Task: estimate the DFT-HSE06 result for TlAlO2 (C2221).
Answer: computed minimum vertical gap between the valence and conduction bands 3.80 eV, volumetric mass density 6.04 g cm⁻³ and decomposition energy ΔEd (compound minus competing phases) 115 meV per atom

Task: estimate the DFT-r2SCAN result for 2H-PbI2.
Answer: ε_elec from r2SCAN 5.72
Experiment gives it an electronic permittivity of 5.9 (2H, along c).

Q: What does r2SCAN+rVV10 give for PtIn2 (110) (Fm-3m)?
A: The surface energy per unit area is 1.19 J m-2.

Task: estimate the DFT-r2SCAN result for LaPrMg4 (P4/nmm).
Answer: volumetric mass density 3.76 g cm⁻³, decomposition energy ΔEd (compound minus competing phases) 14 meV per atom and N(EF) 0.53 per eV per atom

Task: estimate the r2SCAN+rVV10 result for CsCaPt5Sb2 (P4/mmm).
Answer: mean atomic volume 22.9 Å³/atom

Task: estimate the DFT-PBEsol result for Al3GaAs4 (1 µm, 1e15 cm⁻³ doping).
Answer: energy relative to the constituent binaries 3.2 meV per atom

Q: What does DFT-r2SCAN give for PbTiO3 (R3m)?
A: The mean atomic volume is 12.5 Å³/atom.
In experiments on PbTiO3 (P4mm), the volume is 12.63 Å³/atom (diffraction).

Q: What does DFT-r2SCAN give for AgRhF4 (P2_1/c)?
A: The volumetric mass density is 5.88 g cm⁻³, the decomposition energy ΔEd (compound minus competing phases) is 10 meV per atom and the energy of cohesion is 3.58 eV/atom.